## SnTe [R-3m]
SCAN results
remark: doubtful
average DOS within approximately ±0.2 eV of the Fermi level: 0.053 states/eV per atom

## Al2V3Mo3 [Pmm2]
PBEsol results
average DOS within approximately ±0.2 eV of the Fermi level: 1.011 states/eV per atom

## AuAg3In [R3m], +1.5% equibiaxial strain in (0001)
LDA results
average DOS within approximately ±0.2 eV of the Fermi level: 0.289 states/eV per atom

## LaCu2Si2 [I4/mmm]
revPBE results
average DOS within approximately ±0.2 eV of the Fermi level: 0.287 states/eV per atom

## Ti3Pb [P63/mmc], in the Ti3Sn lattice
PBE results
average DOS within approximately ±0.2 eV of the Fermi level: 1.060 states/eV per atom

## GaBAsSb [Pmm2]
LDA results
average DOS within approximately ±0.2 eV of the Fermi level: 0.045 states/eV per atom

## NbWS4, isolated sheet, in the NbWSe4 lattice
PBE results
average DOS within approximately ±0.2 eV of the Fermi level: 0.376 states/eV per atom

## AgCuIn2 [Pmm2]
LAK results
average DOS within approximately ±0.2 eV of the Fermi level: 0.271 states/eV per atom
average v_F: 9.566 10⁵ m/s

## rock-salt NbC [Fm-3m]
SCAN results
average DOS within approximately ±0.2 eV of the Fermi level: 0.351 states/eV per atom
average v_F: 8.517 10⁵ m/s

## Ti3Sn [Pm-3m], under uniaxial strain of +1.5% in the [001] direction, other dimensions fixed
PBEsol results
average DOS within approximately ±0.2 eV of the Fermi level: 1.380 states/eV per atom
average v_F: 1.902 10⁵ m/s
strain-induced change in total energy: 0.819 meV/atom
longitudinal stress in uniaxial tension (+) or compression (−): 1.969 GPa

## In2GaSb3 [P3m1]
r²SCAN results
average DOS within approximately ±0.2 eV of the Fermi level: 0.024 states/eV per atom
Hill-averaged shear modulus G_H: 25.03 GPa
E_VRH: 63.55 GPa
elastic constant C11: 82.57 GPa
elastic constant C12: 28.81 GPa
elastic constant C13: 24.76 GPa

## Ni2CuSn [F-43m], 1.5 GPa
LDA results
average DOS within approximately ±0.2 eV of the Fermi level: 0.543 states/eV per atom
average v_F: 6.257 10⁵ m/s

## NbW2Mo [Pmmm], [100], [001] shear strain component = +1.12%
PBE results
average DOS within approximately ±0.2 eV of the Fermi level: 0.413 states/eV per atom
average v_F: 7.711 10⁵ m/s

## NbWS2Te2 [P3m1], -3% uniaxial strain along [11-20]
PBE+D3(BJ) results
average DOS within approximately ±0.2 eV of the Fermi level: 0.673 states/eV per atom
strain-induced change in total energy: 8.773 meV/atom
longitudinal stress in uniaxial tension (+) or compression (−): -3.871 GPa

## Ba2FeTaO6 [P4/mmm], under uniaxial strain of -1.5% in the [110] direction
r²SCAN results
remark: not the ground state
average DOS within approximately ±0.2 eV of the Fermi level: 0.156 states/eV per atom
spin polarisation near the Fermi level: -71.25 %
maximum local spin moment: 3.983 μ_B
strain-induced change in total energy: 2.675 meV/atom
longitudinal stress in uniaxial tension (+) or compression (−): -4.081 GPa

## CuGe3Te4 [Cmmm], 6 GPa
WC results
average DOS within approximately ±0.2 eV of the Fermi level: 0.363 states/eV per atom

## MoZrS4, sheet
PBE results
remark: doubtful
average DOS within approximately ±0.2 eV of the Fermi level: 0.614 states/eV per atom

## PbSiP2 [P3m1], -1.5% equibiaxial strain in (0001)
optB88-vdW results
average DOS within approximately ±0.2 eV of the Fermi level: 0.094 states/eV per atom

## TiPtNi2Si4 [Pm]
r²SCAN results
average DOS within approximately ±0.2 eV of the Fermi level: 0.418 states/eV per atom

## Ni2SSe [P-6m2]
SCAN results
average DOS within approximately ±0.2 eV of the Fermi level: 0.599 states/eV per atom
average v_F: 3.845 10⁵ m/s

## Fe2Co3Pt [Cmmm], -2% equibiaxial strain in (001)
PBE results
average DOS within approximately ±0.2 eV of the Fermi level: 0.958 states/eV per atom
spin polarisation near the Fermi level: -66.45 %
maximum local spin moment: 2.807 μ_B
strain-induced change in total energy: 4.454 meV/atom
average in-plane stress (tensile positive): -1.168 GPa

## 1T-TiTe2 [P-3m1], -1.6% equibiaxial strain in (0001)
r2SCAN+rVV10 results
average DOS within approximately ±0.2 eV of the Fermi level: 0.427 states/eV per atom
average v_F: 4.182 10⁵ m/s
strain-induced change in total energy: 3.985 meV/atom
average in-plane stress (tensile positive): -1.450 GPa

## Mn6SiSnC2 [P4/mmm]
LDA results
average DOS within approximately ±0.2 eV of the Fermi level: 0.725 states/eV per atom
spin polarisation near the Fermi level: -32.35 %
maximum local spin moment: 0.914 μ_B

## NbMn2Al [Fm-3m], on the lattice of NbRu2Al
LDA (VWN) results
average DOS within approximately ±0.2 eV of the Fermi level: 0.901 states/eV per atom
average v_F: 1.977 10⁵ m/s
spin polarisation near the Fermi level: -92.80 %
maximum local spin moment: 1.210 μ_B

## Ni2In-type Cu2In
LDA results
average DOS within approximately ±0.2 eV of the Fermi level: 0.186 states/eV per atom

## PtCuAsS2 [Cmc21]
optB86b-vdW results
remark: doubtful
average DOS within approximately ±0.2 eV of the Fermi level: 0.101 states/eV per atom

## VNbS4 [Cmmm], +3% biaxial strain in the (001) plane
LDA results
average DOS within approximately ±0.2 eV of the Fermi level: 0.715 states/eV per atom
spin polarisation near the Fermi level: 15.95 %
maximum local spin moment: 0.280 μ_B

## Ba2ZrNbO6 [P4/mmm]
r²SCAN results
average DOS within approximately ±0.2 eV of the Fermi level: 0.239 states/eV per atom

## Ge2Al2S5 [P-3m1]
LDA results
remark: doubtful
average DOS within approximately ±0.2 eV of the Fermi level: 0.037 states/eV per atom

## TaAl3 [P4/mmm]
PBEsol results
average DOS within approximately ±0.2 eV of the Fermi level: 0.413 states/eV per atom
average v_F: 5.904 10⁵ m/s
direction-averaged ω_p: 5.725 eV
basal-plane Drude plasma energy ħω_p: 6.149 eV
bare c-axis plasma frequency ω_p,c: 4.768 eV
ρ × λ (directional average): 11.27 10⁻¹⁶ Ω m²

## HfRh3 [Pm-3m], 10 GPa
PBEsol results
average DOS within approximately ±0.2 eV of the Fermi level: 0.804 states/eV per atom
average v_F: 4.626 10⁵ m/s
T_m: 2730 K
lab value: HfRh3 (Pm-3m) at ambient pressure: melting point = 2278 K (quoted from Okamoto's review of the experimental Hf-Rh phase diagram)

## YRu2Si2 [I4/mmm]
PBEsol results
average DOS within approximately ±0.2 eV of the Fermi level: 0.506 states/eV per atom